TiWAl2 (Pmmm), +6.75% shear strain between [001] and [010] by rev-vdW-DF2 => density of states within about 0.2 eV of the Fermi energy 0.531 states/eV per atom, mean Fermi velocity ⟨v_F⟩ 4.093 10⁵ m/s
TaMo (R-3m) by rev-vdW-DF2 => density of states within about 0.2 eV of the Fermi energy 0.756 states/eV per atom
orthorhombic MnNiSSe (Pmc21, #26), +1% uniaxial strain along [100] by RPBE => density of states within about 0.2 eV of the Fermi energy 0.396 states/eV per atom, spin polarisation of the electronic states near the Fermi level 84.71 %, highest spin moment of any atom 3.377 μB
orthorhombic TiTaAl2 (Pmmm, #47), at 1.5 GPa by WC => density of states within about 0.2 eV of the Fermi energy 0.643 states/eV per atom, mean Fermi velocity ⟨v_F⟩ 4.139 10⁵ m/s
hexagonal SrAlGe (P-6m2, #187) by r²SCAN => density of states within about 0.2 eV of the Fermi energy 0.388 states/eV per atom, mean Fermi velocity ⟨v_F⟩ 6.177 10⁵ m/s
tetragonal Nb3Mo3C4 (P4mm, #99) by PBEsol => density of states within about 0.2 eV of the Fermi energy 0.471 states/eV per atom
SiC (Pmma) by optB88-vdW => density of states within about 0.2 eV of the Fermi energy 0.233 states/eV per atom, mean Fermi velocity ⟨v_F⟩ 7.175 10⁵ m/s
orthorhombic AuN2 (Fmmm, #69) by LDA => density of states within about 0.2 eV of the Fermi energy 0.679 states/eV per atom, mean Fermi velocity ⟨v_F⟩ 3.938 10⁵ m/s
orthorhombic TiSi (Cmmm, #65), started as Amm2 by SCAN => density of states within about 0.2 eV of the Fermi energy 0.495 states/eV per atom
rhombohedral ZnZrH6 (R-3m, #166), at 5 GPa by vdW-DF2 (remark: doubtful) => density of states within about 0.2 eV of the Fermi energy 0.038 states/eV per atom
orthorhombic HfTiSe4 (Cmmm, #65), +1.5% uniaxial strain along [100] by LDA => density of states within about 0.2 eV of the Fermi energy 0.160 states/eV per atom, strain energy 2.515 meV/atom, uniaxial normal stress (compression negative) 2.373 GPa
rhombohedral Ta2Nb3C5 (R-3m, #166), -1% biaxial strain in the (0001) plane by PBE => density of states within about 0.2 eV of the Fermi energy 0.361 states/eV per atom, strain energy 4.444 meV/atom, average of the two in-plane principal stresses (tension taken as positive) -6.123 GPa
monoclinic IrNi3Ge2Si2 (Pm, #6), at 3 GPa by r²SCAN => density of states within about 0.2 eV of the Fermi energy 0.267 states/eV per atom
NiAs-type NiS by PBE => density of states within about 0.2 eV of the Fermi energy 0.626 states/eV per atom, mean Fermi velocity ⟨v_F⟩ 3.529 10⁵ m/s
orthorhombic CoCu3 (Pmm2, #25) by rSCAN => density of states within about 0.2 eV of the Fermi energy 0.481 states/eV per atom, spin polarisation of the electronic states near the Fermi level -41.66 %, highest spin moment of any atom 1.877 μB
orthorhombic WTiO4 (Cmmm, #65), +3% uniaxial strain along [010] by PBE+rVV10L => density of states within about 0.2 eV of the Fermi energy 0.585 states/eV per atom
tetragonal Sr2ZrNbO6 (P4/mmm, #123) by LAK => density of states within about 0.2 eV of the Fermi energy 0.228 states/eV per atom
tetragonal BaReSbBi (I4/mmm, #139) by PW91 (remark: doubtful) => density of states within about 0.2 eV of the Fermi energy 0.721 states/eV per atom
rhombohedral V2WNb2C5 (R-3m, #166) by r2SCAN+rVV10 => density of states within about 0.2 eV of the Fermi energy 0.501 states/eV per atom
BeGeBi2 (P3m1) by PBEsol => density of states within about 0.2 eV of the Fermi energy 0.190 states/eV per atom, mean Fermi velocity ⟨v_F⟩ 5.219 10⁵ m/s
TaWS4, sheet, +1.5% uniaxial strain along a shortest lattice vector by PBE => density of states within about 0.2 eV of the Fermi energy 0.393 states/eV per atom, strain energy 2.569 meV/atom, in-plane uniaxial stress (+ tensile, − compressive) 1.738 N/m
cubic PtZr (Pm-3m, #221) by LAK => density of states within about 0.2 eV of the Fermi energy 0.913 states/eV per atom, mean Fermi velocity ⟨v_F⟩ 5.860 10⁵ m/s
ZrMoN2 (P-3m1), +2% uniaxial strain along [1-100] by PBEsol => density of states within about 0.2 eV of the Fermi energy 0.338 states/eV per atom, mean Fermi velocity ⟨v_F⟩ 3.382 10⁵ m/s, strain energy 4.937 meV/atom, uniaxial normal stress (compression negative) 7.674 GPa
rhombohedral MnCo3 (R-3m, #166), -0.5% biaxial strain in the (0001) plane by PBE => density of states within about 0.2 eV of the Fermi energy 1.104 states/eV per atom, mean Fermi velocity ⟨v_F⟩ 2.914 10⁵ m/s, spin polarisation of the electronic states near the Fermi level -42.41 %, highest spin moment of any atom 2.710 μB [expt.: unstrained Co0.75Mn0.25 (alloy, Fm-3m): ordered moment = 0.6 μB (for Co, average moment)]
tetragonal Hf2CSe2 (I4/mmm, #139), on the lattice of Hf2CS2 by PBE+D3(BJ) (remark: doubtful) => density of states within about 0.2 eV of the Fermi energy 0.144 states/eV per atom
MoVS4, sheet by PBE => density of states within about 0.2 eV of the Fermi energy 0.526 states/eV per atom
TaS2, sheet, +1% biaxial strain in its plane by PBE => density of states within about 0.2 eV of the Fermi energy 0.540 states/eV per atom, strain energy 2.004 meV/atom, mean in-plane 2D stress (positive = tensile) 1.105 N/m
tetragonal WTaO4 (I-4m2, #119), at 12 GPa by PBEsol => density of states within about 0.2 eV of the Fermi energy 0.206 states/eV per atom
trigonal Ti2HfCN2 (P3m1, #156), +2% biaxial strain in the (0001) plane by TPSS => density of states within about 0.2 eV of the Fermi energy 0.363 states/eV per atom
monoclinic Ta5Nb (P2/m, #10), +0.5% biaxial strain in the (001) plane by r²SCAN => density of states within about 0.2 eV of the Fermi energy 1.245 states/eV per atom, strain energy 0.720 meV/atom, average of the two in-plane principal stresses (tension taken as positive) 1.360 GPa
MoIr (R-3m), +1.5% biaxial strain in the (0001) plane by PBE => density of states within about 0.2 eV of the Fermi energy 0.832 states/eV per atom, mean Fermi velocity ⟨v_F⟩ 6.076 10⁵ m/s, strain energy 12.84 meV/atom, average of the two in-plane principal stresses (tension taken as positive) 8.893 GPa
trigonal CdCuO2 (P3m1, #156) by PBEsol => density of states within about 0.2 eV of the Fermi energy 0.622 states/eV per atom, spin polarisation of the electronic states near the Fermi level -30.58 %, highest spin moment of any atom 0.464 μB